DFT results

r2SCAN+rVV10 run on orthorhombic TiRa2O4 (Cmcm, No. 63) finished: mean atomic volume = 16.3 Å³ per atom
r2SCAN+rVV10 run on rhombohedral In2LaLiI6 (R3, No. 146) finished: mean atomic volume = 41.2 Å³ per atom
DFT-r2SCAN run on ReZn (P-6m2) finished: mean atomic volume = 14.4 Å³ per atom
DFT-r2SCAN run on triclinic Al3BS6 (P1, No. 1) finished: mean atomic volume = 19.4 Å³ per atom
r2SCAN+rVV10 run on hexagonal ScCsI3 (P6_3/mmc, No. 194) finished: mean atomic volume = 39.9 Å³ per atom
r2SCAN+rVV10 run on Rb4K6Tl5Cl15 (P4/mmm) finished: mean atomic volume = 27.3 Å³ per atom
r2SCAN+rVV10 run on orthorhombic ordered Cs0.5Na0.5As (C222_1, No. 20) finished: mean atomic volume = 32.5 Å³ per atom
r2SCAN+rVV10 run on MgC2O4 (P21/c) finished: mean atomic volume = 9.8 Å³ per atom
DFT-r2SCAN run on Ca(HF2)2 (Fddd) finished: mean atomic volume = 10.5 Å³ per atom
r2SCAN+rVV10 run on monoclinic Zr2MgN2I4 (C2/m, No. 12) finished: mean atomic volume = 26.4 Å³ per atom
DFT-r2SCAN run on delafossite ScAgO2 (R-3m, No. 166) finished: mean atomic volume = 13.8 Å³ per atom
rev-vdW-DF2 run on tetragonal Cu2Sr3O4Br2 (I4/mmm, No. 139) finished: mean atomic volume = 17.3 Å³ per atom
DFT-PBEsol run on Mo2Al3B10 (P6/mmm) finished: mean atomic volume = 8.5 Å³ per atom
r2SCAN+rVV10 run on orthorhombic Tl5Hg2Rh2Pr (Amm2, No. 38) finished: mean atomic volume = 22.8 Å³ per atom
DFT-r2SCAN run on hexagonal YLu3B4 (P-6m2, No. 187) finished: mean atomic volume = 15.7 Å³ per atom
DFT-r2SCAN run on Rb3NaTa4O12 (Amm2), no spin finished: mean atomic volume = 13.0 Å³ per atom
DFT-r2SCAN run on triclinic BeLiBO3 (P1, No. 1) finished: mean atomic volume = 7.9 Å³ per atom [expt.: BeLiBO3 (P-1): volume = 8.54 Å³/atom (293 K, diffraction)]
r2SCAN+rVV10 run on monoclinic InHg2Se3I (C2/m, No. 12) finished: mean atomic volume = 28.7 Å³ per atom
DFT-HSE06 run on orthorhombic PbCs2O3 (Cmcm, No. 63) finished: mean atomic volume = 22.7 Å³ per atom
DFT-r2SCAN run on rhombohedral PtAcH2 (R-3m, No. 166) finished: mean atomic volume = 17.2 Å³ per atom
DFT-r2SCAN run on hexagonal Sn3Ti5S (P6_3/mcm, No. 193) finished: mean atomic volume = 17.8 Å³ per atom
DFT-PBEsol run on orthorhombic Cd5Li6 (Ibam, No. 72) finished: mean atomic volume = 18.2 Å³ per atom
vdW-DF-cx run on trigonal ordered Ga0.75Al0.25Se (P3m1, No. 156) finished: mean atomic volume = 24.6 Å³ per atom
r2SCAN+rVV10 run on trigonal Zr2PdSe2S4 (P-3m1, No. 164) finished: mean atomic volume = 22.5 Å³ per atom